Simulation summary

Ag₂Al₂La [P4/nmm]; r2SCAN; density of states within about 0.2 eV of the Fermi energy: 0.586 states/eV per atom
F₆SrTe [C2/m]; r2SCAN (remark: without LO-TO splitting); highest phonon wavenumber at q = 0 (without LO–TO splitting): 562 cm-1
ordered MnRuRhSi₀.₅Ge₀.₅ [P-4m2]; r2SCAN; net magnetization: 1.02 Bohr magnetons per atom
GeNb₄Se₈ [P-1]; rVV10; density of states within about 0.4 eV of the Fermi energy: 0.545 states/eV per atom
BeCd₂SeTe₂(100) surface [I-4m2], 6.4 Å thick film; r2SCAN; ionization potential (IP): 5.35 eV
GaRh₂V [P4/mmm], neutral vanadium-on-Ga antisite defect, relative to the pure elements, supercell of 32 atoms; HSE06 (remark: doubtful: it includes the strain energy of another functional's geometry); energy of formation: 0.79 eV
KH2NiPO5 [Pmn21], (100) surface, 5.5 Å film; PBEsol; theoretical band gap: 0.89 eV
NbS₃Se₂TeW₂ [Cm]; HSEsol (remark: doubtful: it includes the strain energy of another functional's geometry); enthalpy of mixing ΔH_mix from the Cm end members NbW₂S₃Te₃ and NbW₂S₃Se₃: 1.650 meV per atom
Hf3Mo2Pd [Cmmm], (010) surface, 13.7 Å film; TM; theoretical band gap: 0.00 eV
CaGe₄Rh₄Y [P4/mmm]; PBEsol; density of states within about 0.4 eV of the Fermi energy: 0.426 states/eV per atom
Fe3CuSb4Te4 [Pm]; HISS (remark: not the ground state; doubtful); enthalpy of mixing ΔH_mix from the Pnma end members CuSbTe and FeSbTe: -1.202 meV per atom
ordered Li₂S₀.₅Se₀.₅ [P4/mmm], P at the S position (P_S), on 1 of 4 sublattice sites; LDA; net μ_spin per cell: 0.956 μB; maximum spin magnetic moment on a single atom: 0.267 μB
AlBa₂Sn₃Zn₄ [P-4m2], neutral missing Sn atom (v_Sn) (4-fold site), 30-atom simulation cell; optB88-vdW; density of states within about 0.4 eV of the Fermi energy: 0.335 states/eV per atom
ordered InP₀.₁₂₅As₀.₇₅Sb₀.₁₂₅ [Fmm2], Al at the In position (Al_In) (next to 2 As, 1 P and 1 Sb), on 1 of 16 sublattice sites; HSE06 (remark: doubtful: it includes the strain energy of another functional's geometry); ΔE_sub: -0.43 eV
CCr₃Ga(110) surface [Cmcm], 10.9 Å thick film; BEEF-vdW (remark: doubtful); density of states within about 0.2 eV of the Fermi energy: 0.873 states/eV per atom; spin polarization ratio near the Fermi energy: 9.17 %; maximum spin magnetic moment on a single atom: 2.342 μB
ordered Sb₂S₀.₅Te₂.₅ [C2/m], freestanding sheet, 2-layer; HSE06+D3; theoretical band gap: 0.70 eV
Rh3Co7 [Amm2], (110) surface, 7.8 Å film; HSE06; theoretical band gap: 0.00 eV
CSiTi₃(001) surface [Pnma], 5.9 Å thick film; HISS; theoretical band gap: 0.00 eV
Ag₄Al₇Ca₃ [P-1], neutral O interstitial (Oᵢ), relative to the pure elements, supercell of 28 atoms; SevenNet-0 (machine-learned potential); energy of formation: -3.27 eV
chalcopyrite silver gallium telluride, Ge at the Ga position (Ge_Ga), on 1 of 8 sublattice sites; HSE06; ΔE_sub: 1.69 eV
HLaO(110) surface [F-43m], 9.9 Å thick film; HSE12s; conduction band minimum below the vacuum level: 0.86 eV
CuHg₂InSe₄(010) surface [Cm], 8.4 Å thick film; HSE06; theoretical band gap: 1.46 eV
N₂V₃ [R-3c], neutral missing N atom (Va_N), 40-atom simulation cell; BEEF-vdW; density of states within about 0.4 eV of the Fermi energy: 0.701 states/eV per atom
rhombohedral boron nitride, Si at the N position (Si_N), on 1 of 32 sublattice sites; DD-RSH-CAM (remark: doubtful); theoretical width of the largest electronic gap close to EF: 2.789 eV; vs measured: undoped BN (3-layer polytype, R3m): optical gap 5.95 eV (8 K, micro-photoluminescence)